Simulation summary

At the QSGW level, K2BrCl in P4/mmm (superlattice with 1/1 periodicity) shows a theoretical band gap of 8.46 eV. At the HSE level, Hf4InGaC2 in R-3m (1 + 1 superlattice) shows a theoretical band gap of 0.00 eV. According to HSE, Zn2SeS in P4/mmm (superlattice with 3/3 periodicity) has a theoretical band gap of 0.00 eV. At the HSE level, a sheet of CrSCl (two layers, turned 180°, Cl over Cl) shows a theoretical band gap of 2.38 eV. According to HSE, Ti2CoAl2 in I4mm has a theoretical band gap of 0.00 eV. According to MVS, CaLaSe2 in P4/mmm has a theoretical band gap of 0.00 eV. At the r²SCAN level, Ag2ZnGeTe4 in I-4 shows a theoretical band gap of 0.38 eV. In experiments on SrGeO3 (Pm-3m), the band gap is 2.8 eV (cubic perovskite). At the HISS level, cubic perovskite strontium germanate shows a theoretical band gap of 3.39 eV.